HSE06 run on cobalt monogermanide (space group P63/mmc), starting from the P63/mmc structure (remark: doubtful: it includes the strain energy of another functional's geometry) finished: ΔEf = 0.14 eV/atom
r2SCAN run on cubic BaFeO3 (space group Pm-3m), -1.2% [111] uniaxial strain finished: volume per atom = 12.2 Å^3/atom; vs expt.: unstrained BaFeO3 (R3m): volume 13.08 Å³/atom (293 K, diffraction)
r2SCAN run on cadmium hafnium fluoride (CdHfF6) (space group P4/mmm), P4/mmm atomic arrangement with 33% mixed pairs finished: median photon energy of the optical transitions = 12.20 eV, energy relative to the ordered Fm-3m structure = 261.5 meV per atom
RPA@r²SCAN run on Pd2SiS6 (space group C2/m) finished: ΔEf = -0.47 eV/atom
HSE06 run on Co2Rh3Al3 (space group P4/mmm) finished: average DOS within approximately ±0.2 eV of the Fermi level = 0.221 states/eV per atom, spin polarization ratio near the Fermi energy = -33.13 %, maximum atom-resolved spin moment = 1.979 Bohr magnetons
PBEsol+DMFT run on Sr3Fe2O4Br2 (space group I4/mmm), on the lattice of Sr3Fe2O4Cl2 finished: max. long-lived d moment (PM state) = 3.810 Bohr magnetons, max. instantaneous d moment = 3.847 Bohr magnetons
MACE-MPA-0 (machine-learned potential) run on NiPt4Ag3 intermetallic (space group P3m1) finished: elastic stiffness coefficient c44 = 27.13 GPa, ν_VRH = 0.376, longitudinal wave velocity of the polycrystalline aggregate = 3.699 km/s, polycrystalline transverse sound velocity = 1.647 km/s, θD from the mean sound velocity = 219.8 K
HSE06 run on copper cadmium tin sulphide (space group C2) finished: calculated energy band gap = 1.09 eV; vs expt.: Cu2CdSnS4 (stannite, I-42m): band gap 1.29 eV (direct)
SevenNet-l3i5 (machine-learned potential) run on Cs2TaBr4I2 (space group I4/mmm) finished: elastic stiffness coefficient c44 = 4.11 GPa, ν_VRH = 0.326, longitudinal wave velocity of the polycrystalline aggregate = 1.653 km/s, polycrystalline transverse sound velocity = 0.840 km/s, θD from the mean sound velocity = 81.07 K
HISS+SOC run on AlAsSSe3 (space group P1) finished: calculated energy band gap = 2.37 eV
rev-vdW-DF2 run on LiPS (space group P21/m) finished: volume per atom = 18.5 Å^3/atom
rev-vdW-DF2 run on SrZn2Sb2 (space group P-3m1), +1.2% uniaxial strain along [1-100] finished: average DOS within approximately ±0.2 eV of the Fermi level = 0.049 states/eV per atom
HSE06 run on PuPt2 (space group Fd-3m) (remark: doubtful: the average over energy may be far from the value at the Fermi level itself, and can even change the other way) finished: average DOS within approximately ±0.2 eV of the Fermi level = 0.778 states/eV per atom
HSEsol run on Cd7HgS6Se2 (space group P3m1) finished: calculated energy band gap = 1.05 eV
r2SCAN run on HfReIr2Co2Al2 (space group P-4m2) (remark: doubtful: it includes the strain energy of another functional's geometry) finished: ΔEf = -0.48 eV/atom
rSCAN run on RbTl3I4 (space group Cmmm) (remark: doubtful: it includes the strain energy of another functional's geometry) finished: ΔEf = -1.09 eV/atom
r2SCAN run on Ag2FeCuBi2O8 (space group P-4) finished: volume per atom = 15.0 Å^3/atom
MS-B86bl run on molybdenum vanadium sulfide (Mo3VS8) (space group P-6m2), under biaxial strain of +1.5% in the (0001) plane, other dimensions fixed finished: net magnetization = 0.08 μB/atom
LDA run on copper gold germanide (Cu2Au3Ge) (space group Cmmm) finished: ΔEf = 0.02 eV/atom
PBEsol run on IrMn8 (space group I4/mmm) (remark: not the ground state; doubtful) finished: lowest Γ-point phonon frequency excluding acoustic modes (imaginary reported as negative) = 128.6 cm-1
HSE06+D3(BJ) run on C16H4Cl4Bi4 (space group P-1) (remark: doubtful) finished: calculated energy band gap = 0.69 eV
HSE06 run on Ba2VInAl2S8 (space group P-42m), constrained to the Sr2VInAl2S8 lattice finished: B0 = 46 GPa
LDA run on K6GaBAs4 (space group C2) finished: calculated energy band gap = 0.88 eV
HSE06 run on Cu3IrZn8 intermetallic (space group Pm-3m) finished: calculated energy band gap = 0.00 eV